First-principles data

Task: estimate the r2SCAN result for AlRu8Mn6Tc8V2Si7 in Fm-3m, #225.
Answer: V/N 12.9 Å³ per atom

Q: What does r2SCAN give for Cr2WV in Pmma, #51?
A: The V/N is 13.9 Å³ per atom.

Task: estimate the r2SCAN result for TiGeF6 in R3, #146.
Answer: V/N 15.8 Å³ per atom

Task: estimate the r2SCANh result for Zn2HfGeW2O12 in Pnc2.
Answer: V/N 10.8 Å³ per atom

Q: What does r2SCAN give for GaKH4 in Pnma, #62?
A: The V/N is 14.8 Å³ per atom.
In experiments on GaKH4 (Pnma), the volume is 15.26 Å³/atom (diffraction).

Q: What does r2SCAN give for Ag2OF in P-6m2?
A: The V/N is 14.3 Å³ per atom.

Q: What does r2SCAN+U give for La4Cr4O11 in P2/c?
A: The V/N is 12.3 Å³ per atom.

Q: What does r2SCAN give for Pt4Si in Ccce?
A: The V/N is 15.8 Å³ per atom.

Task: estimate the r2SCAN+U+rVV10 result for ScFeSb2O6 in P21/c, #14.
Answer: V/N 13.6 Å³ per atom

Q: What does r2SCAN give for FeRhGa2 in I4/mmm?
A: The V/N is 13.3 Å³ per atom.

Q: What does r2SCAN give for NiCo5 in P-62m, #189?
A: The V/N is 10.6 Å³ per atom.

Q: What does r2SCAN give for ordered Zr0.5Ti0.5O2 in P21/c, #14?
A: The V/N is 11.3 Å³ per atom.

Task: estimate the r2SCAN+rVV10 result for MgCu2SiTe4 in Pmn21, #31.
Answer: V/N 27.4 Å³ per atom

Q: What does r2SCAN give for delafossite AgRhO2 in R-3m?
A: The V/N is 12.8 Å³ per atom.

Task: estimate the r2SCAN+U result for Tc4CdCu3O12 in Im-3, #204.
Answer: V/N 10.5 Å³ per atom

Q: What does r2SCAN give for W3Zn2O8 in R3m, #160 (spin polarization neglected)?
A: The V/N is 11.5 Å³ per atom.